{"formula": "Y2In3GaAs6", "sg": "Pmm2", "case": "at 4 GPa", "xc": "DFT-LDA", "density of states within about 0.4 eV of the Fermi level [states/eV per atom]": 0.353}
{"formula": "PbSrZr2O6", "sg": "Amm2", "xc": "r²SCAN", "volume [Å³/atom]": 15}
{"formula": "SrZnO2", "sg": "P4/mmm", "xc": "GGA-PBEsol", "lowest optical phonon at the zone centre (negative if imaginary) [cm⁻¹]": -246.6}
{"formula": "BiBr3", "sg": "P6322", "case": "-4.5% biaxial strain in the (0001) plane", "xc": "HSE06@PBE", "calculated smallest direct gap [eV]": 2.848}
{"formula": "Mg2CdZnO4", "sg": "P4mm", "xc": "GGA-PBEsol", "lowest optical phonon at the zone centre (negative if imaginary) [cm⁻¹]": 92.64}
{"formula": "HfTi2ZrO8", "sg": "Pmm2", "xc": "MACE-MPA-0 (machine-learned potential)", "volume [Å³/atom]": 13}
{"formula": "TaRuIrCo", "sg": "Pmmm", "case": "-0.8% uniaxial strain along [100]", "xc": "MS2", "density of states within about 0.2 eV of the Fermi level [states/eV per atom]": 0.744, "mean Fermi velocity [10⁵ m/s]": 4.003}
{"formula": "Mg5Zn3O8", "sg": "R3m", "xc": "GGA-PBEsol", "lattice constant a [Å]": 2.997, "lattice constant c [Å]": 58.55, "density [g/cm³]": 4.875, "mean distance to the nearest neighbour [Å]": 2.111, "shortest distance from Mg to its first shell of neighbours [Å]": 2.098, "longest distance from Mg to its first shell of neighbours [Å]": 2.114}
{"formula": "CsRbGeBrI5", "sg": "Imm2", "xc": "PET-OMAD-S (machine-learned potential)", "remark": "without LO-TO splitting", "top optical phonon [cm-1]": 180}
{"formula": "Ta2O5", "sg": "I4/mmm", "case": "at 6 GPa", "xc": "GGA-PBEsol", "volume [Å³/atom]": 18, "experiment": "Ta2O5 (Pmmm) at ambient pressure: volume = 12.73 Å³/atom (diffraction)"}
{"formula": "Rb4ZnPAs", "sg": "R3m", "case": "on the lattice of K4ZnPAs", "xc": "GGA-PBEsol", "calculated band gap [eV]": 0.9}
{"formula": "HfSi3C4", "sg": "P3m1", "case": "at 6 GPa", "xc": "mBJ", "hole mass (harmonic mean over directions) [m_e]": 0.480}